First-principles data

crystal, space group, system, method, remark, result, observed
NaCoS2O8, "Pnnm, orthorhombic", -, DFT-r2SCAN, -, maximum local spin moment 0.010 μ_B, -
W3S4Se2, -, sheet, PW91, doubtful, E_vac − E_CBM 4.1 eV, -
PbAl2ZrO6, "I-42m, tetragonal", at 5 gigapascals, DFT-r2SCAN, -, volume 10 Å³ per atom, -
Cd4SiS6, "Cc, monoclinic", under +3.6% shear between [010] and [100], DFT-PBE, -, electron effective mass 0.19 m0, -
CdZn4SSe4, "Imm2, orthorhombic", under +1.2% shear between [001] and [100], DFT-r2SCAN, -, electron effective mass 0.13 m0, -
fluorite-type PtGa2, Fm-3m, -, DFT-PBE, -, volume 18 Å³ per atom, volume 17.21 Å³/atom (diffraction)
HgGe4S5, "I4/mmm, tetragonal", lattice parameters set to PbGe4S5 values, DFT-PBEsol, -, mean density of states in a window of roughly ±0.2 eV centred on EF 0.162 states/eV per atom, -
AuGaSeTe, "P-6m2, hexagonal", lattice parameters set to InGaSeTe values, DFT (LDA), -, mean density of states in a window of roughly ±0.2 eV centred on EF 0.361 states/eV per atom, -
Li2Al4PtNi, "R-3m, rhombohedral", -, PET-OMat-S (machine-learned potential), without LO-TO splitting, highest optical phonon frequency at Γ 449 1/cm, -
TiSn3S4Te4, "C2/m, monoclinic", -, MACE-MPA-0 (machine-learned potential), without LO-TO splitting, highest optical phonon frequency at Γ 277 1/cm, -
TaNbO5, C2/m, "-3.6% uniaxial strain along [010], other dimensions held", DFT-r2SCAN, doubtful, hole eff. mass (directional harmonic avg.) 1.748 m0, -
alpha-argentic fluoride, -, "uniaxial strain ∥ [100]: -3%, transverse dimensions constant", r2SCAN+D3(BJ), -, average nearest-neighbor distance 2.083 Å; minimum first-shell coordination distance d_min of F 2.083 Å; maximum distance from F to its first-shell neighbors 2.084 Å, -